Calculated properties

We ran r²SCAN+rVV10 on EtSH adsorbed on Si0.5Ge0.5(100)-(2×1), with one Cl on each dimer atom (coverage 0.82 per nm², intact) (remark: one random arrangement of the alloy) and found that its closest-contact distance between adsorbate S and surface Cl atoms not bonded to each other is 3.58 Å.

We ran PBEsol on r²SCAN geometries on the (111) coherent twin boundary in ZnTe (F-43m, cubic) (a rotation twin, under 2% compressive biaxial strain in the plane) (remark: not checked against measurements) and found that its fault energy per unit area is 6.5 mJ/m².

When interstitial Cl in amorphous In-Zn oxide (In:Zn = 1:3) (at a site where it rests at charge -1 as a chloride ion, with Cl bonded to Zn at 2.23 Å, Zn at 2.63 Å, Fermi level at the conduction band minimum, against ½Cl2) is calculated with HSE06 (remark: a learned potential made the glass; not checked against measurements; one site in one model), the ΔE_f (charge -1) is -0.17 eV.

We ran B2GP-PLYP-D3(BJ)//ωB97X-D3(BJ) on the gas-phase dissociation Si2H6 → Si2H5 + H (remark: not checked against measurements) and found that its D_0 is 3.69 eV.

When the reaction Al* + F* + HCOOH(g) → Al(HCOO)* + HF(g) at a top Al atom (originally bonded to 3 O and 3 F) on fluorinated α-Al2O3 (0001) surface with an F coverage of 15.3 nm⁻² (1.37 nm² cell) is calculated with r²SCAN+rVV10 (remark: not checked against measurements), the reaction energy of the ligand's uptake is 0.62 eV.

We ran r2SCAN on an O atom (of a hydroxyl; neighbours Ga at 1.87 Å (which has 4 O), In at 2.27 Å (5 O); H at 0.993 Å; 0.99 Å from the defect) at an O vacancy holding two H (charge +2; as one H on metal and a hydroxyl; the missing O was bonded to 3 In and 1 Ga; nearest metals In at 2.1 Å, In at 2.2 Å, Ga at 2.3 Å, In at 2.4 Å and Ga at 3.4 Å) in amorphous InGaZnO4 (remark: not checked against measurements; a learned potential made the glass; without the cell's charged background, about 0.2 eV higher per unit of positive charge; with the core hole its sign may differ) and found that its initial-state ΔBE(O 1s) vs. the O mean in the defect-free film is 0.81 eV and its initial-state O 1s core-level shift (CLS) from the same atom's binding energy in the pristine structure is 1.14 eV.

When a free-standing 1.35 nm thick (11-20) film of Ru (P63/mmc) (10 atomic layers, 300 K, current along [0001]) is calculated with RPBE on rescaled r²SCAN geometries (remark: not checked against measurements; functionals differ widely on its moments), the ballistic conductance normalised to width is 18.0 G₀/nm, the Sharvin conductance per unit cross section G_Sh/A is 1.02 ×10¹⁵ S/m², the ratio of ballistic conductance per cross-sectional area to that of the bulk is 0.618, the relative conductivity σ/σ_bulk (constant-τ approximation, same τ for both) is 0.337 and the percentage of ballistic conductance carried by majority-spin electrons is 50 %.

When wurtzite Al0.75Sc0.25N:Ge with 12.5% cation-site substitution and 4.17% of cation sites vacant for charge compensation (stress-free, one quasi-random Al28Sc12Ge6N48 cell, uniform polarization reversal through the layered hexagonal structure) is calculated with r2SCAN (remark: not checked against measurements), the polarisation switching barrier is 164.8 meV per formula unit, the ΔE between final and initial polarization states, E_final − E_initial, with dopants kept on their original sites is 8.5 meV per formula unit and the spontaneous polarization P_s (half the switched charge along c) is 113.2 μC/cm2.

When gaseous AlH2(NCO) (name: dihydrido(isocyanato)aluminium) is calculated with CCSD(T)//ωB97X-D3(BJ) (remark: not checked against measurements), the vertical ionization energy is 10.92 eV, the adiabatic ionization potential is 10.64 eV, the vertical electron affinity (VEA) is 0.22 eV, the electron affinity E(optimized neutral) − E(optimized anion) is 0.73 eV and the anion VDE is 1.58 eV.

When the aqueous conversion of [Ga(H2PO4)(OH)(H2O)4]⁺ (octahedral, singlet, ligand bound by 1 phosphoryl O, protonated at phosphoryl O ×2) to [Ga(H2PO4)(OH)(H2O)3]⁺ (trigonal bipyramidal, singlet, ligand bound by 1 phosphoryl O, protonated at phosphoryl O ×2) (balanced by liquid water; ligand, in any protonation state: phosphate) is calculated with ωB97M-V/SMD//B3LYP-D4 with no outer waters (remark: not checked against measurements), the ΔG°(25 °C) is 19.3 kJ/mol.

When the formation of MoO(SiCl3)Cl2 from MoOCl3 and SiCl2 via gas-phase insertion is calculated with ωB97X-D3(BJ), the Hirshfeld charge on Mo in the product is 0.63 e and the Hirshfeld charge on Si in the product is 0.20 e.

We ran HISS on chlorine substituting for oxygen in amorphous indium gallium zinc oxide (In:Ga:Zn = 1:1:2) (at an O site originally bonded to Zn at 1.97 Å, Zn at 2.07 Å, In at 2.13 Å, In at 2.29 Å, Fermi level at the conduction band minimum, against ½Cl2 and ½O2) (remark: a learned potential made the glass; not checked against measurements; one site in one model) and found that its ΔE_f (charge +1) is 2.08 eV.

When CrB-type ZrAl (Cmcm, orthorhombic) is calculated with RPBE (remark: not checked against measurements), the λ_e-ph is 0.475, the λ_tr along the a axis is 0.657, the electron–phonon transport coupling parameter λ_tr for current along b is 0.494, the λ_tr,c is 0.483 and the logarithmically averaged phonon energy ħω_log is 15.1 meV.

When polar orthorhombic (Pca21) HfO2 with Ti on 12.5% of the cation sites ((001) film at 0% biaxial strain, one quasi-random Hf28Ti4O64 cell, single domain, axis 1 the long one and 3 along the polarization as counted from fluorite) is calculated with LDA (remark: not checked against measurements), the piezoelectric tensor element e33 is -1.60 C m⁻², the piezoelectric tensor element e31 is -1.93 C m⁻², the piezoelectric tensor element e32 is -1.66 C m⁻², the piezoelectric tensor element e15 is -0.34 C m⁻² and the piezoelectric tensor element e24 is 0.82 C m⁻².

We ran harmonic transition-state theory on RPBE//rev-vdW-DF2 on Al(CH3CH(CH2)CH3)F2(ad) dissociation to AlF2(ad) + CH3CH(CH2)CH3(ad) over Al3Ta(110) (Al termination) (remark: an earlier saddle may be higher) and found that its log10 k_f(200 °C) in s⁻¹ is 1.4, its log10 k_f(300 °C) in s⁻¹ is 3.4, its log10 k_f(400 °C) in s⁻¹ is 4.8, its log10 of the reverse reaction rate per site in s⁻¹ at unit coverages and 300 °C is 8.5 and its base-10 logarithm of the reactive sticking coefficient at 300 °C is -3.9.

When V_O defect in the interface region of a-Al2O3 on a-InGaZnO4 (1.2 Å into the amorphous Al2O3 from interface 1, total charge +1, reaction: H in the O vacancy → the vacancy + H on a nearby anion) is calculated with r²SCAN + harmonic transition-state theory (remark: one path at one site in one model; the reactants have a lower arrangement; only H's modes are counted; no tunnelling; not checked against measurements), the deuterium kinetic isotope effect (k_H/k_D) on the forward rate constant at 125 °C is 2.3 and the deuterium kinetic isotope effect (k_H/k_D) on the forward rate constant at 400 °C is 1.7.

We ran harmonic transition-state theory on optB88-vdW//rev-vdW-DF2 on SiIN(C(CH3)(NCH(CH3)2))(CH(CH3)2)* → iPr-amd* + SiI* on the Ni/Si-terminated NiSi(111) surface (iPr-amd: N,N'-diisopropylacetamidinate) (remark: the same calculation in rev-vdW-DF2 missed its lab check on barriers; the saddle has no imaginary mode on a rigid slab; the saddle is mainly another motion than the bond's breaking) and found that its log10 of the reverse reaction rate per site in s⁻¹ at unit coverages and 300 °C is 2.2.

When randomly placed Cu vacancies in CuAl (C2/m) (3.0 per 100 lattice sites, or 6% of the Cu sites, atoms at rest, averaged over directions) is calculated with r²SCAN + Kubo-Greenwood on PBEsol geometries (remark: not checked against measurements), the residual electrical resistivity is 8.2 μΩ cm and the specific residual resistivity of the defects ρ_0/c is 2.7 μΩ cm per % of sites.

When a N(i) center in paratellurite (TeO2) is calculated with r2SCAN (remark: the spin is unsure; a lower state may be missing), the unpaired-spin count for q = +3 is 0.0, the unpaired-spin count for q = 0 is 1, the unpaired-spin count for q = -1 is 0.0 and the unpaired-spin count for q = -3 is 0.0.

We ran HSE06 on r²SCAN geometries on an In atom (neighbours O at 2.12, 2.14, 2.18, 2.21, 2.26 and 2.57 Å; nearest metal Ga at 3.22 Å; 5.01 Å from the defect) at an O vacancy holding one H (charge 0; as H on metal; the missing O was bonded to 2 In and 1 Ga; nearest metals In at 1.8 Å, Ga at 1.9 Å, In at 2.4 Å, Ga at 3.2 Å and Ga at 3.3 Å) in non-crystalline In-Ga oxide of metal composition In:Ga = 1:2 (remark: a learned potential made the glass; it may ionize in a larger cell; this form is never the stable one in HSE06) and found that its local s spin magnetization inside the PAW sphere is 0.002 electrons, its p-projected spin density integrated over the atomic PAW sphere is 0.000 electrons and its on-site d spin population (PAW sphere) is 0.000 electrons.

We ran transition-state theory on optB88-vdW//r²SCAN+rVV10 on the reaction HfCl4 → HfCl4* (between the inhibitors) at a full inhibitor layer of 3-hexyne (bound by hexyne → C6H9* + ½ H2; 3.3 per nm²), less one molecule per cell, on pristine Mo(110) (1.54 nm² cell, gas at 10 Pa) (remark: not checked against measurements; from a constrained structure, not a true saddle; the top may be a constrained point on the way into the layer; with estimated vibrations) and found that its log10 of the net turnover frequency in s⁻¹ at 150 °C, neglecting competing reactions is 1.4, its log10 of the net turnover frequency in s⁻¹ at 250 °C, neglecting competing reactions is 1.1 and its log10 of the net turnover frequency in s⁻¹ at 350 °C, neglecting competing reactions is -0.4.

When Au2InGa2 (P63/mmc) is measured, a = 4.205, c = 12.967 Å (powder X-ray diffraction). We ran r2SCAN on Au2InGa2 (P63/mmc) and found that its unit cell dimension a is 4.2217 Å and its cell parameter along the c axis is 13.0581 Å.

We ran rev-vdW-DF2 on r²SCAN+rVV10 geometries on the reaction Si-N + HF → Si-F + H-N of one molecule with one Si-N bond in a-Si4O5N2 (at one 1.62 Å bond picked for a low transition state, with the attacked Si bonded to 4 N, and the leaving N to 2 Si at an angle of 142° to the bond) (remark: barely checked against measurements; a learned potential made the glass; probably about 0.2 eV too low, to judge by coupled cluster on molecules; the attacked bond doesn't fully break) and found that its transition state energy E_TS (referenced to the free gas and pristine glass) is -0.24 eV and its E_act with respect to the molecule's most favorable state next to the bond is 0.24 eV.

We ran r2SCAN on an In atom (bonded to 6 O; 2.56 Å from the defect) at interstitial H (charge -1; as a hydroxyl; nearest metals In at 2.3 Å, Zn at 2.4 Å, In at 2.6 Å, In at 2.7 Å and In at 3.4 Å) in In-Ga-Zn oxide (amorphous, 4:1:1 metal atomic ratio) (remark: not checked against measurements; a learned potential made the glass; it may ionize in a larger cell; metals trap two of the electrons, and in HSE06 such forms are almost never as stable as charge +1; includes a lasting rearrangement of the glass; without the cell's charged background, about 0.2 eV higher per unit of positive charge; with the core hole its sign may differ) and found that its initial-state ΔBE(In 1s) vs. the In mean in the defect-free film is -0.02 eV and its initial-state In 1s core-level shift (CLS) from the same atom's binding energy in the pristine structure is -0.16 eV.

We ran r²SCAN+rVV10 on (Al, Ta) co-doped monoclinic ZrO2 (P21/c) with 3.12% Al and 3.12% Ta on the cation sites (stress-free, one quasi-random Zr30AlTaO64 cell) and found that its effective coordination number (ECN) of Al is 5.6, its mean bond length at Al sites is 1.967 Å, its effective coordination number (ECN) of Zr is 6.7, its mean bond length at Zr sites is 2.138 Å, its effective coordination number (ECN) of Ta is 6.5 and its mean bond length at Ta sites is 2.040 Å.

We ran HSE06 on r²SCAN geometries on C on Si's site at the 90° Shockley partial in Si (Fd-3m) (Burgers vector 1/6⟨112⟩, line along ⟨110⟩, glide plane (111), core structure: glide set, with the single-period reconstruction, one defect per 15.4 Å of line) (remark: the same calculation in r2SCAN missed its lab check) and found that its binding energy to the dislocation in charge state 0 (positive = attractive) is 0.97 eV.

When an Ir(i) center in β-Si3N4 (P63/m, hexagonal) (in its lowest form at each charge) is calculated with HSE06 (remark: not checked against measurements), the relaxation volume ΔV_rel of the +1 charge state, Fermi energy at the valence band edge is 3.2 Å³ and the relaxation volume in charge state +1 with the Fermi level at the conduction band minimum is 5.4 Å³.

When an O atom (bonded to 3 In and 1 Zn at 1.90 to 2.58 Å) in amorphous In-Zn oxide (In:Zn = 1:1) (defect-free, quenched sample 3) is calculated with r2SCAN (remark: such values missed their lab check; a learned potential made the glass; the sign means little, as η is near 1), the nuclear quadrupole coupling constant C_Q of ¹⁷O is 2.82 MHz and the EFG asymmetry parameter η is 0.92.

We ran r²SCAN ΔSCF on HSE06 geometries on an O atom (bonded to 2 Zn at 1.87 to 1.96 Å and 1 In at 2.07 Å; 1.7 Å from the defect's centre; at the interface) at interstitial H (charge +1; 1.7 Å into the amorphous HfO2 from the interface) in a stack of a-HfO2/a-InGaZnO4 stack (remark: atoms' shifts narrowly missed their lab check; one small model of the interface) and found that its O 1s chemical shift relative to the same atom in the absence of the defect is 0.51 eV.

When a C atom (bonded to 3 H and B) of intact adsorbed BMe3 on clean (110) surface of RuAl (coverage 1.00 per nm²) is calculated with r²SCAN on r²SCAN+rVV10 geometries, the ground-state partial charge on C from Bader analysis is -0.68 e, the q_Bader(C) with the core hole (hole charge included) is -1.39 e and the Bader electron gain ΔN of the adsorbate in response to core ionization (overestimates the transferred charge) is 0.52.

When interstitial Se inside the layer in free-standing monolayer 2H-WSe2 is calculated with HSE06 (remark: the same atoms are lower as another defect; such values missed their lab check), the (0/-) CTL above the VBM is 1.76 eV, the (0/-) CTL below the CBM is 0.32 eV and the absolute (0/-1) transition level (vacuum level = 0) is -3.72 eV.

When gaseous Sn(hmds) (name: (bis(trimethylsilyl)amido)tin) is calculated with ωB97X-D3(BJ), the Hirshfeld charge q(Sn) is 0.24 e, the Hirshfeld charge on the bis(trimethylsilyl)amido ligand is -0.24 e, the Hirshfeld ρ_s(Sn) is 0.83 and the Hirshfeld spin population on the bis(trimethylsilyl)amido ligand is 0.17.